- tantalum nitride Ta4N5 (I4/m, no. 87): r2SCAN meta-GGA D(E) averaged from about 0.4 eV below to about 0.4 eV above EF 0.184 states/eV per atom
- theta-TaN (P-6m2), Ir substituting for Ta, 1 in 18: HISS D(E) averaged from about 0.4 eV below to about 0.4 eV above EF 0.038 states/eV per atom
- La2Cu2O5 (Pbam), Be substituting for Cu, 1 in 8: r2SCAN meta-GGA D(E) averaged from about 0.4 eV below to about 0.4 eV above EF 0.217 states/eV per atom
- intermetallic NbWIr6 (P-6m2, no. 187), Va_{Ir}^{0} (site 1 of 2), 24 atoms/cell: r2SCAN meta-GGA D(E) averaged from about 0.4 eV below to about 0.4 eV above EF 0.469 states/eV per atom
- NbW2Mo5 (I4/mmm), neutral Nb-on-W antisite, 32-atom cell: AM05 D(E) averaged from about 0.4 eV below to about 0.4 eV above EF 0.494 states/eV per atom
- intermetallic Ta3WCu4Al4 (Cm, no. 8): HSE06 hybrid DFT D(E) averaged from about 0.4 eV below to about 0.4 eV above EF 0.278 states/eV per atom, modulus of rigidity (Hill average) 114.3 GPa, Young's modulus E in the Hill approximation 284.4 GPa, Poisson's ratio (Hill) 0.244
- copper germanium telluride (P1, no. 1): HSE06 hybrid DFT D(E) averaged from about 0.4 eV below to about 0.4 eV above EF 0.134 states/eV per atom
- L10 CoPt (P4/mmm, no. 123): DFT-LDA D(E) averaged from about 0.4 eV below to about 0.4 eV above EF 1.298 states/eV per atom, spin polarisation in the vicinity of the Fermi level -50.26 %, largest atomic spin magnetic moment 1.780 μ_B; vs experimental value: ordered moment 1.7 μB (for Co, on a powder)
- PS4Sc5 (Immm, no. 71), Va_{Sc}^{0} (site 3 of 3), 30 atoms/cell: r2SCAN meta-GGA D(E) averaged from about 0.4 eV below to about 0.4 eV above EF 0.419 states/eV per atom
- Ge4Mo3Si2 (C2/m, no. 12), Va_{Mo}^{0} (next to 5 Ge and 5 Si), 27 atoms/cell: GGA-PBEsol D(E) averaged from about 0.4 eV below to about 0.4 eV above EF 0.205 states/eV per atom
- La3In4Ge (I4/mcm), Sn substituting for In, 1 in 16: r2SCAN meta-GGA (remark: doubtful: the cells may differ in a second way, such as a distortion that only some of them made, so their differences needn't come from the stated change) D(E) averaged from about 0.4 eV below to about 0.4 eV above EF 0.595 states/eV per atom
- scandium silicide Sc5Si3 (P63/mcm, no. 193), Rh_{Sc} (8-fold site), substitution level 1/20: OFR2 D(E) averaged from about 0.4 eV below to about 0.4 eV above EF 0.643 states/eV per atom
- cadmium tin sulfide Cd3SnS4 (P4/mmm, no. 123), Sn_{Cd}^{0} (site 2 of 2), 32 atoms/cell: HISS D(E) averaged from about 0.4 eV below to about 0.4 eV above EF 0.057 states/eV per atom
- Hf2InTe4 (P2/m): BLYP D(E) averaged from about 0.4 eV below to about 0.4 eV above EF 0.463 states/eV per atom
- silver rhodium selenide AgRh5Se8 (I-4m2, no. 119): BEEF-vdW D(E) averaged from about 0.4 eV below to about 0.4 eV above EF 0.547 states/eV per atom
- intermetallic SrMg8Zn4 (C2/m, no. 12), Zn_{Mg}^{0} (12-fold site), 26 atoms/cell: HISS (remark: doubtful) D(E) averaged from about 0.4 eV below to about 0.4 eV above EF 0.312 states/eV per atom